crystal; symmetry; theory; mean atomic volume [Å³/atom]; observed
nitinol; Pnma; PET-OMat-S (machine-learned potential); 13.7; TiNi (P21/m): volume 13.70 Å³/atom (diffraction)
WCu4; R-3m; DFT (r2SCAN); 12.7; -